First-principles data

## low-temperature Ir2LaSi2, (104) facet
DFT-PBEsol results
surface energy: 1.76 J/m2

## Al3HO5 (space group C2, no. 5), (11-1) facet
DFT-r2SCAN results
remark: may be polar
surface energy: 1.81 J/m2

## KVO3·H2O (space group P212121, no. 19)
DFT-r2SCAN results
density: 2.60 g/cm³
energy above competing phases: 13 meV/atom
cohesive energy: 4.66 eV/atom

## Gd2O2Se2V (space group C2/m, no. 12)
DFT-HSE06 results
calculated band gap: 2.40 eV

## barium zinc hafnium oxide Ba2ZnHfO5 (space group Imma, no. 74)
DFT-r2SCAN results
magnetic moment: 0.00 μB/atom

## aluminum titanium molybdenum oxide Al16Ti7MoO40 (space group Pmm2, no. 25), (011) facet
DFT-r2SCAN results
surface energy: 1.02 J/m2

## indium gallium aluminum antimonide In2GaAlSb4 (space group I-4, no. 82)
DFT-HSE06 results
volume: 31.9 Å³/atom

## LiSr4AgAs2Se2 (space group Pmmn), neutral Se vacancy
DFT-HSE06 results
change of the net moment by a vacancy: 0.00 μB

## CsNaO (space group R-3m)
r2SCAN+rVV10 results
bulk modulus: 21 GPa

## Mn9Pd10Ge8 (space group R3m), (10-11) surface
RPBE results
remark: on the Pd3Ge side of (10−11), O next to Mn, H to Mn and Pd
energy of H2O's fragments side by side in RPBE: -0.21 eV

## O6Si2Zr (space group P-31m, no. 162)
DFT-r2SCAN results
density: 4.76 g/cm³
energy above competing phases: 126 meV/atom
cohesive energy: 6.73 eV/atom

## Ti2RuCu (space group P4/mmm), (101) surface
DFT-r2SCAN results
surface energy: 2.33 J/m2

## intermetallic Zr5ZnPb3 (space group P63/mcm, no. 193)
DFT-r2SCAN results
mean energy of a set of vacancies: 1.88 eV

## potassium lanthanum fluoride K3LaF6 (space group P21/c, no. 14)
DFT-r2SCAN results
bulk modulus: 30 GPa

## iron cobalt silicide FeCo5Si2 (space group P4/mmm, no. 123)
DFT-HSE06 results
calculated band gap: 0.00 eV

## strontium chromium tungsten oxide Sr2CrWO8 (space group I-4, no. 82)
DFT-r2SCAN results
formation energy: -2.71 eV/atom

## InCrNbO7 (space group P-3)
r2SCAN+rVV10 results
calculated band gap: 2.68 eV

## GeMg2N4Si (space group Pmn21, no. 31)
DFT-r2SCAN results
bulk modulus: 174 GPa

## cesium titanium sulfide Cs3TiS3 (space group Cmce, no. 64), pH: 7
a Pourbaix diagram (r2SCAN, with tabulated energies of ions and oxides) results
driving force to decompose in water at pH 7 and 0 V: 0.66 eV per atom
share of its atoms other than O and H that dissolve or leave as gas at pH 7 and 0 V: 86 %
volume of the solids with oxygen that it turns into at pH 7 and 0 V, over its own: 0.1

## cesium tungsten oxide Cs2WO4 (space group C2, no. 5)
r2SCAN+rVV10 results
volume: 22.9 Å³/atom

## rubidium silver telluride RbAgTe (space group P4/nmm, no. 129)
HSE06+D3 results
formation energy: -0.73 eV/atom

## scandium oxide Sc3O (space group P-3m1, no. 164)
DFT-r2SCAN results
volume: 18.9 Å³/atom

## intermetallic Pt3Cd7 (space group R3, no. 146)
DFT-r2SCAN results
volume: 21.8 Å³/atom

## MoNi12Zn3 (space group P4/mmm)
DFT-r2SCAN results
remark: the magnetic order is undecided
magnetic moment: 0.00 μB/atom

## F48N8O15P8Pd (space group Pm, no. 6)
HSE06+D3 results
formation energy: -1.87 eV/atom

## TiSi2 (space group I4/mmm), (103) surface
DFT-r2SCAN results
work function: 4.21 eV
experimental value: TiSi2 (Fddd): work function = 3.95 eV

## B4Ga3O12Tl (space group R32, no. 155)
r2SCAN+rVV10 results
formation energy: -2.23 eV/atom

## BaB5C2N2H3 (space group Cm), Be on B's site
r2SCAN, against HSE06's band edges results
defect's donor level, below the conduction-band bottom: 1.26 eV
defect's acceptor level, above the valence-band top: 1.36 eV
defect's deepest level, from the nearer band edge: 1.26 eV

## intermetallic Zr2Fe (space group I4/mcm, no. 140)
DFT-r2SCAN results
formation energy: 0.01 eV/atom

## Ir2KO12Sr3Ta2 (space group Pn-3, no. 201)
DFT-r2SCAN results
bulk modulus: 197 GPa

## intermetallic Y4Pt9Al24 (space group C2/m, no. 12), (20-1) facet
DFT-r2SCAN results
work function: 3.71 eV

## Sc2Th3N6 (space group R-3c)
DFT-r2SCAN results
formation energy: -1.88 eV/atom